Compound; Space group; Case; Functional; Remark; Result; measured
rhombohedral magnesium zinc telluride (MgZnTe2); R3m; (11-20) surface plane, film thickness 6.6 Å; HSE06@PBE; -; ionization energy 5.91 eV; -
ZrHfSeO5; -; two-dimensional structure; LDA; doubtful; ionization energy 5.04 eV; -
monoclinic palladium nickel telluride (PdNiTe4); C2/m; (010) surface plane, film thickness 8.0 Å; GGA-PBEsol; doubtful: it includes the strain energy of another functional's geometry; surface energy 0.72 J/m2; -
monoclinic palladium nickel iridium silicide (Pd2Ni3Ir3Si8); Cm; -; GGA-PBEsol; -; calculated band gap 0.00 eV; -
spinel Ni2GeO4; -; -; rigid-ion Morse (force field); -; volume 10.1 Å³/atom; -
GeS; -; Pb_Ge defect in a sheet, 1/16 substitution; PBEsol+D3; doubtful; ionization energy 5.14 eV; -
hexagonal zirconium tantalum niobium nitride (ZrTaNb2N4); P-6m2; neutral V_Zr defect, 32-atom supercell; r²SCAN; -; density of states within about 0.4 eV of the Fermi level 0.261 states/eV per atom; -
tetragonal zirconium titanium oxide (ZrTiO4); I-4m2; (100) surface plane, film thickness 3.9 Å; HSEsol; -; calculated band gap 5.28 eV; bulk ZrTiO4 (alloy, Pbcn): band gap = 3.65 eV (diffuse reflectance at room temperature)
rhombohedral MoS2; -; two-dimensional structure, 1L; HSE06@PBE; -; calculated band gap 2.30 eV; -
hcp Hf; -; (10-10) surface plane, film thickness 13.9 Å; GGA-PBE; -; "mean distance to the nearest neighbour 3.097 Å; distance between the film's outermost nuclei 11.80 Å; shortest distance between two atoms 3.078 Å"; -
orthorhombic PtSi; -; (001) surface plane, film thickness 11.8 Å; GGA-PBE; -; density of states within about 0.2 eV of the Fermi level 0.278 states/eV per atom; -
wurtzite AlAs; -; neutral As_Al defect, aluminum-rich, 36 atoms/cell; r²SCAN; doubtful: it includes the strain energy of another functional's geometry; defect formation energy 3.98 eV; -
hexagonal Cu2ScN2Cl; P-6m2; (11-20) surface plane, film thickness 7.9 Å; PET-MAD-S 1.6 (machine-learned potential); -; surface energy 0.71 J/m2; -
Ti2CN; R-3m; neutral H interstitial, 28-atom cell; GGA-PBEsol; -; largest shift of a host atom 0.103 Å; -
orthorhombic WNb2CN2; Amm2; -; PET-OMat-S (machine-learned potential); -; energy of formation -0.74 eV/atom; -
tetragonal hafnium zirconium nitride (HfZrN2); I41/amd; (001) surface plane, film thickness 4.5 Å; GGA-PBE; -; density of states within about 0.2 eV of the Fermi level 0.497 states/eV per atom; -